r²SCAN gives AgInTeSe(012) (#24) a ΔE_ads of undissociated CH4 at the r²SCAN level of -0.09 eV. r²SCAN gives Y2Ni5Cu5 (Pmmm) a net magnetization of 0.00 μB/atom. r²SCAN predicts that SrAg9Zn2(001) (#141) has a γ_surf of 0.92 J m⁻². In the lab, In2Se3 (beta' (monoclinic, layered), C2/m) shows a bulk modulus of 41.7 GPa (powder, synchrotron XRD in diamond anvil cell). r²SCAN+rVV10 gives indium(III) selenide (#164) a B_0 of 35 GPa. HSE06+D3 predicts that AgGaSeS (#9) has a volume per atom of 22.3 Å3/atom. r²SCAN+rVV10 gives the (011) surface of Y4In2O (P21/m) a γ_surf of 1.12 J m⁻². r²SCAN+U+rVV10 predicts that kagome-staircase manganese orthovanadate (remark: the magnetic order is undecided) has a net magnetization of 0.38 μB/atom. r²SCAN predicts that Hg7Cd4 (P-6m2) has a ΔE_f of 0.01 eV atom⁻¹. HSE gives In8As7P (F-43m) a computed energy gap of 0.53 eV. r²SCAN gives Zr16Ta8AgC16 (P-1) (no spin) a ΔE_f of -0.72 eV atom⁻¹. r²SCANh gives Sr3Sc4O9 (#146) a computed energy gap of 4.89 eV. r²SCAN gives Ta4GaC2 (Cmcm) a ρ of 14.16 g/cm³, a formation energy with respect to competing phases of 63 meV atom⁻¹, an atomization energy per atom of 7.69 eV atom⁻¹ and a Fermi-level density of states of 0.37 per eV per atom. r²SCAN+rVV10 gives MgHg4Te5 (#36) a net magnetization of 0.00 μB/atom. r²SCAN predicts that Pt3Cd (Cmmm) has a net magnetization of 0.00 μB/atom. r²SCAN predicts that MgCu2-type SrAl2 (Fd-3m) has a volume per atom of 23.5 Å3/atom. r²SCAN+U gives GdMnO4 (#141) a maximum local moment m_max of 6.88 Bohr magnetons, a μ_0M_s of 0.00 T and a magnetic energy difference ΔE = E_other − E_FM (lowest-energy other order) of -4 meV per magnetic atom. HSE gives B3 beryllium telluride (carriers: electrons) a minimum vertical separation between the two lowest conduction bands near the CBM (HSE06, up to 5 eV) of 0.69 eV. r²SCAN predicts that the (001) surface of Tb2Ni2Sn (Immm) (no spin) has a γ_surf of 1.23 J m⁻². When Zn3WN4 (Pmn21) is measured, the band gap is 4.0 eV (powder, diffuse reflectance). evGW0 gives Zn3WN4 (Pmn21) a computed energy gap of 3.96 eV. r²SCAN gives FeRh6Ga5 (Cmmm) a computed energy gap of 0.00 eV. In experiments on Ca3AlSb3 (Pnma), the bulk modulus is 39.1 GPa (speed of sound). r²SCAN+rVV10 gives Ca3AlSb3 (#62) a B_0 of 43 GPa. r²SCAN gives BiPdS(100) (#198) a ΔE_O* (r2SCAN) of 1.79 eV, a ΔE_CO* (r2SCAN) of -0.63 eV and a r2SCAN adsorption energy of O relative to that of CO of 2.423 eV. r²SCAN gives magnesium orthovanadate (#64) a volume per atom of 10.9 Å3/atom. r²SCAN predicts that CsCl-type ScPd(111) has a work function of 3.42 eV. a learned potential (on structures that it relaxed and DFT didn't) gives alpha-Fe2O3 (R-3c) (ion: Cu, by: interstitial, directions: 1) a MLIP migration barrier of interstitial Cu along the lowest-energy path of 1.863 eV. r²SCAN+U predicts that Mn4Ta2O9(0001) (#165) has a γ_surf of 0.88 J m⁻². r²SCAN predicts that Ca2BeN2 (#139) has a volume per atom of 14.4 Å3/atom. r²SCAN predicts that OsPdAl2 (P4/mmm) has a ρ of 10.54 g/cm³, a formation energy with respect to competing phases of -11 meV atom⁻¹, an atomization energy per atom of 5.60 eV atom⁻¹ and a Fermi-level density of states of 0.24 per eV per atom. r²SCAN gives Sr3Ni2O6 (I4/mmm) a volume per atom of 13.1 Å3/atom. GGA-PBEsol gives the (103) surface of La4Ir (I41/amd) a work function of 2.63 eV. HSE gives Ba3Si2As4 (C2/c) a valence band complexity factor N_v*K* from HSE06 of 2.4, a m_h* in the lightest direction (HSE06) of 0.99 mₑ, a largest eigenvalue of the HSE06 hole effective mass tensor of 2.19 mₑ, a smallest HSE06-calculated vertical energy distance from the hole band to the next band near the VB edge of 0.09 eV, an assured hole complexity factor calculated with the HSE06 hybrid functional of 1.7 and an assured DOS mass m_d* for holes from HSE06 of 1.96 mₑ. r²SCAN predicts that ZrGa2 (#65) has a ΔE_f of -0.62 eV atom⁻¹.